Computed values

ordered In0.5Al0.5Sb [#160]
functional: DFT-PBE
volume per atom: 33.2 A^3/atom

rutile vanadium dioxide
functional: DFT-PBE
volume per atom: 10.1 A^3/atom
measured: volume 9.77 Å³/atom (diffraction)

In2AlP3 [#44]
functional: DFT-PBEsol
volume per atom: 23.5 A^3/atom

YAl2N3 [#36]
functional: PET-OMat-S (machine-learned potential)
volume per atom: 12.6 A^3/atom

C2Si [#156]
functional: MACE-MPA-0 (machine-learned potential)
volume per atom: 9.0 A^3/atom

MoTa3O8 [Cm]
functional: DFT-PBE
volume per atom: 13.4 A^3/atom

Cs3RbBa4I12 [Pm]
functional: PET-MAD-S 1.6 (machine-learned potential)
volume per atom: 49.6 A^3/atom

ordered Al0.5In0.5N [#115]
functional: MACE-MPA-0 (machine-learned potential)
volume per atom: 12.9 A^3/atom

PtSn4 [#68]
functional: DFT (r2SCAN)
volume per atom: 23.9 A^3/atom
measured: volume 23.39 Å³/atom (diffraction)

Cd3Zn3Se3Te2S [#8]
functional: revPBE
volume per atom: 29.2 A^3/atom

Al3InSe4 [P1]
functional: rVV10
volume per atom: 26.9 A^3/atom

zinc-blende GaP [F-43m]
functional: DFT (r2SCAN)
volume per atom: 20.3 A^3/atom
measured: volume 20.24 Å³/atom (diffraction)

PdCu5 [#12]
functional: MEAM (force field)
volume per atom: 12.1 A^3/atom

D03-ordered Fe3Co
functional: MEAM (force field)
volume per atom: 11.6 A^3/atom

Pb4SnSeTe4 [#44]
functional: DFT-PBE
volume per atom: 33.8 A^3/atom

zinc [#63]
functional: DFT-PBEsol
volume per atom: 14.3 A^3/atom
measured: Zn (P63/mmc): volume 15.21 Å³/atom (diffraction)